SiO2 (space group R32) by BKS (force field) → mean atomic volume 16.0 Å³/atom [measured: SiO2 (P3221): volume = 13.03 Å³/atom (diffraction)]